First-principles data

Compound  Symmetry  Method  Remark  Result  experimental value
BiSbSeS2  R3m, No. 160  PBE+D3(BJ)  -  hole effective mass (harmonic mean over directions) 0.348 m_e; modulus of rigidity (Hill average) 25.22 GPa; E_Hill 62.30 GPa; elastic modulus C11 96.79 GPa; elastic modulus C12 26.01 GPa; elastic modulus C13 22.85 GPa  -
KCs3Cl2I2  I4/mmm, No. 139  DFT (PBEsol)  doubtful  hole effective mass (harmonic mean over directions) 1.040 m_e  -
Al6SbP2As3  P31m, No. 157  SCAN  -  hole effective mass (harmonic mean over directions) 0.349 m_e  -
La3AgSiS7  P63  SCAN  -  hole effective mass (harmonic mean over directions) 1.273 m_e  -
SrBa3O2I4  Cm, No. 8  PBE+D3  doubtful  hole effective mass (harmonic mean over directions) 1.753 m_e  -
GaTe  R3m  rSCAN  -  hole effective mass (harmonic mean over directions) 0.235 m_e  GaTe (C2/m): hole mass = 0.6 m_e (single crystal, density-of-states mass from a fit to Hall data)
Sc2AlN3  Cmc21  DFT (PBE)  -  hole effective mass (harmonic mean over directions) 0.423 m_e  -
Ga3Al3As2P4  Cm  PBE+D3(BJ)  -  hole effective mass (harmonic mean over directions) 0.253 m_e  -